First-principles data

Crystal, Symmetry, Method, Volume [Å³/atom], experiment
La2GaAlO6, R-3, DFT-HSE06, 11.3, -
Bi(TeO₃)I, Pnma, r2SCAN+D4, 21.3, "Bi(TeO3)I (P4/nmm): volume = 19.68 Å³/atom (293 K, diffraction)"
K2TiO3, Cc, DFT-r2SCAN, 17.9, -
YWN₃, R3c, DFT-r2SCAN, 12.2, -